yttrium orthoniobate in P2/c / HSEsol / calculated minimum direct band gap: 5.272 eV; vs experiment: YNbO4 (C2/c): band gap = 4.4 eV (transmittance)
Si9Ge3N16 in P1, -1.5% biaxial strain in the (100) plane, other dimensions held / HSE06@PBE / calculated minimum direct band gap: 5.691 eV
Y2CH2 in I-4m2 / LDA / calculated minimum direct band gap: 1.235 eV
rhombohedral tetraaluminium tricarbide / HSE06 / calculated minimum direct band gap: 2.907 eV
W$_2$MoS$_6$ in P3m1, (0001) plane strained biaxially by +3%, remaining dimensions unchanged / r2SCAN+D3(BJ) / calculated minimum direct band gap: 1.271 eV
ordered Si$_{0.5}$Ge$_{0.5}$ in P3m1, at a pressure of 1 GPa / LAK / calculated minimum direct band gap: 1.365 eV
BiSbSeTe2 in Cm / HSE06@PBE (remark: doubtful: the gap is so narrow that the bands may be crossed or inverted) / calculated minimum direct band gap: 0.033 eV
InAl$_5$N$_6$ in Cm, ε_[100] = -0.5%, uniaxial / PBEsol+D3(BJ) / calculated minimum direct band gap: 2.641 eV